Calculated properties

rhombohedral AgScSe2 (space group R-3m) | LDA (remark: doubtful: it includes the strain energy of another functional's geometry) | energy relative to the P4/mmm phase: -52.78 meV/atom
Ca2SnO4 (space group Pbam) | PBE | V/N: 13.6 A^3/atom; vs observed: volume 13.02 Å³/atom (diffraction)